Computed values

At the DFT (r2SCAN) level, La3NiGeS7 (P1) shows a B_0 of 64 GPa. According to r2SCAN+U, monoclinic Ba3Zr2MoO9 (C2/m, no. 12) has a B_0 of 166 GPa. At the r2SCAN+rVV10 level, triclinic C26H28O2S4 (P-1, no. 2) shows a B_0 of 13 GPa. According to DFT (r2SCAN), orthorhombic Mg6Rh5Zn (Immm, no. 71) has a B_0 of 116 GPa. At the DFT (r2SCAN) level, rhombohedral K2LiAlH6 (R-3m, no. 166) shows a B_0 of 28 GPa. At the DFT (r2SCAN) level, orthorhombic Y2AlB2 (Cmmm, no. 65) shows a B_0 of 100 GPa. According to DFT (r2SCAN), orthorhombic PrNi2In (Pmma, no. 51) has a B_0 of 88 GPa. At the DFT (r2SCAN) level, orthorhombic Pd8InBi2 (Immm, no. 71) shows a B_0 of 137 GPa. At the DFT (r2SCAN) level, trigonal NiCu2 (P-3m1, no. 164) shows a B_0 of 184 GPa. According to r2SCAN+rVV10, C12H14N4 (P-1) has a B_0 of 20 GPa. At the r2SCAN+rVV10 level, orthorhombic Ba3Pt4Bi4 (Immm, no. 71) shows a B_0 of 69 GPa. At the DFT (r2SCAN) level, monoclinic CrOSe (C2/m, no. 12) shows a B_0 of 108 GPa. According to DFT (r2SCAN), La6RhIr2Pd (R3) has a B_0 of 47 GPa. At the DFT (r2SCAN) level, GaSi23 (Pm-3n) shows a B_0 of 83 GPa. At the DFT (r2SCAN) level, Y3IrPt2Zn3 (P-62m) shows a B_0 of 113 GPa. At the DFT (r2SCAN) level, Sc2Ru3Si4 (C2/c) shows a B_0 of 182 GPa. At the DFT (r2SCAN) level, monoclinic Sr2LaTaO6 (C2/m, no. 12) shows a B_0 of 134 GPa. At the DFT (r2SCAN) level, rhombohedral Ag2Cr3TaS8 (R-3m, no. 166) shows a B_0 of 86 GPa. At the r2SCAN+rVV10 level, La4P3Se (Cmmm) shows a B_0 of 79 GPa. At the DFT (r2SCAN) level, NaCl-type CeN shows a B_0 of 123 GPa. In the lab, it shows a bulk modulus of 153 GPa (X-ray diffraction under pressure). According to DFT (r2SCAN), triclinic Y2(SeO3)3 (P-1, no. 2) has a B_0 of 47 GPa. According to DFT (r2SCAN), weberite-type Sm3TaO7 (C222_1, no. 20) has a B_0 of 145 GPa. According to r2SCAN+U, rhombohedral MgMnF6 (R-3, no. 148) has a B_0 of 32 GPa. According to DFT (r2SCAN), orthorhombic MoNi6Sb (Pmm2, no. 25) has a B_0 of 219 GPa. According to DFT (r2SCAN), orthorhombic Ho2NiGe6 (Amm2, no. 38) has a B_0 of 93 GPa. According to DFT (r2SCAN), CaPdGa2Al (Imm2) has a B_0 of 79 GPa. According to DFT (r2SCAN), monoclinic K3Gd(BH4)6 (P2_1/c, no. 14) has a B_0 of 14 GPa. At the DFT (r2SCAN) level, rhombohedral Pd3S8 (R-3, no. 148) shows a B_0 of 76 GPa. At the DFT (r2SCAN) level, tetragonal HfZrPd2Cu2In2 (P-4m2, no. 115) shows a B_0 of 144 GPa. At the DFT (r2SCAN) level, TiRh4Zn2Al (P4/mmm) shows a B_0 of 210 GPa. According to DFT (r2SCAN), tetragonal CaNiRhGe2 (I-4m2, no. 119) has a B_0 of 103 GPa. According to r2SCAN+rVV10, tetragonal XeF2 (I4/mmm, no. 139) has a B_0 of 18 GPa. In the lab, XeF2 (I4/mmm) shows a bulk modulus of 9.8 GPa (solid, 298 K).